* HgZn2SSe2 (Imm2), As on the Se site (AsSe) (next to 4 Zn), site fraction 1/10: v2-sregTM calculated largest energy gap near the Fermi level 0.624 eV, calculated occupied-unoccupied gap 0.000 eV
* CsNa2P (Pmmn), neutral P vacancy (VP), 32 atoms/cell: HSE calculated largest energy gap near the Fermi level 0.760 eV, calculated occupied-unoccupied gap 0.000 eV
* Ga3AlNP3 (Pmm2): HSE calculated largest energy gap near the Fermi level 1.502 eV, calculated occupied-unoccupied gap 1.502 eV
* In2Ga2Al3Sb7 (P1), Si substituting for Sb (site 3 of 7), 1 in 14: HSE calculated largest energy gap near the Fermi level 1.104 eV, calculated occupied-unoccupied gap 0.000 eV
* Bi2Sb2Se3Te3, isolated sheet: HSE calculated largest energy gap near the Fermi level 0.838 eV, calculated occupied-unoccupied gap 0.838 eV
* GaAlPAs (Pmm2), Zn on the Al site (ZnAl), site fraction 1/8: HSE calculated largest energy gap near the Fermi level 1.762 eV, calculated occupied-unoccupied gap 0.000 eV
* germanium disulfide (Fdd2): r2SCAN+D3(BJ) calculated largest energy gap near the Fermi level 2.824 eV, calculated occupied-unoccupied gap 2.824 eV; vs experiment: GeS2 (amorphous): optical gap = 3.15 eV
* GaAl7P3As5 (Pm): DD-RSH-CAM calculated largest energy gap near the Fermi level 2.145 eV, calculated occupied-unoccupied gap 2.145 eV
* In5GaP6 (P1), Si on the P site (SiP) (site 2 of 3), site fraction 1/18: HSE calculated largest energy gap near the Fermi level 1.339 eV, calculated occupied-unoccupied gap 0.000 eV
* MgZn6O7 (Cm): AM05 calculated largest energy gap near the Fermi level 0.988 eV, calculated occupied-unoccupied gap 0.988 eV
* CdPbO3 (R-3), P substituting for O, 1 in 18: HSE12 calculated largest energy gap near the Fermi level 0.590 eV, calculated occupied-unoccupied gap 0.590 eV, total magnetic moment per cell 1 μ_B, largest single-site spin moment (m_max) 0.558 μ_B
* CsK2Br3 (P-3m1): evGW0@r2SCAN calculated largest energy gap near the Fermi level 7.042 eV, calculated occupied-unoccupied gap 7.042 eV
* Cd5Hg3Te8 (Fmm2), Ga substituting for Hg (site 1 of 2), 1 in 6: HSE calculated largest energy gap near the Fermi level 0.712 eV, calculated occupied-unoccupied gap 0.000 eV
* Sr7H12Br2 (P-6), neutral Br vacancy (VBr) (23-fold site), 63 atoms/cell: HSE calculated largest energy gap near the Fermi level 2.712 eV, calculated occupied-unoccupied gap 1.089 eV, total magnetic moment per cell 1 μ_B, largest single-site spin moment (m_max) 0.013 μ_B
* ordered Cd0.75Hg0.25Se (Pm), neutral Se vacancy (VSe) (site 3 of 4), 32 atoms/cell: HSE calculated largest energy gap near the Fermi level 1.787 eV, calculated occupied-unoccupied gap 1.787 eV
* In7Te10 (R32): GW (G₀W₀@r2SCAN) calculated largest energy gap near the Fermi level 1.948 eV, calculated occupied-unoccupied gap 1.948 eV
* In2Ga5AlP8 (P3m1), neutral Ga vacancy (VGa) (site 4 of 5), 48 atoms/cell: DD-r2SCANH (remark: doubtful: the moment doesn't fit the electron count, so bands are partly filled on this k-mesh) calculated largest energy gap near the Fermi level 0.681 eV, calculated occupied-unoccupied gap 0.000 eV, total magnetic moment per cell 1.996 μ_B, largest single-site spin moment (m_max) 0.341 μ_B
* In7AlP4As4 (Cm), Sb on the P site (SbP) (site 2 of 4), site fraction 1/12: B1WC calculated largest energy gap near the Fermi level 0.904 eV, calculated occupied-unoccupied gap 0.904 eV
* bromellite (beryllium oxide), P on the O site (PO), dopant: P, 2.78%: r2SCAN0 calculated largest energy gap near the Fermi level 5.867 eV, calculated occupied-unoccupied gap 0.000 eV, total magnetic moment per cell 1 μ_B, largest single-site spin moment (m_max) 0.358 μ_B; vs experiment: undoped BeO (wurtzite, P63mc): band gap = 10.6 eV
* 1T-HfS2 (P-3m1): DD-RSH-CAM calculated largest energy gap near the Fermi level 2.055 eV, calculated occupied-unoccupied gap 2.055 eV; vs experiment: band gap = 1.96 eV (1T octahedral layered)
* hexagonal gallium(III) sulfide (P6_1): r2SCAN0 calculated largest energy gap near the Fermi level 3.953 eV, calculated occupied-unoccupied gap 3.953 eV; vs experiment: Ga2S3 (Cc): band gap = 3.2 eV
* magnesium tantalate (P4_2/mnm), Mn on the Mg site (MnMg), site fraction 1/4: HISS calculated largest energy gap near the Fermi level 3.736 eV, calculated occupied-unoccupied gap 3.736 eV, total magnetic moment per cell 5 μ_B; vs experiment: undoped MgTa2O6 (P42/mnm): band gap = 4.28 eV (absorption edge in optical transmission)
* RbMgBiCl6 (P312), neutral Ar interstitial, 27-atom cell: HSE06+SOC calculated largest energy gap near the Fermi level 3.946 eV, calculated occupied-unoccupied gap 3.946 eV
* MgCd6HgTe8 (Pm), Bi on the Te site (BiTe) (site 7 of 8), site fraction 1/16: HSE12s (remark: doubtful: a missing or small moment may come from starting with too little spin, or none) calculated largest energy gap near the Fermi level 0.864 eV, total magnetic moment per cell 0.000 μ_B, largest single-site spin moment (m_max) 0.000 μ_B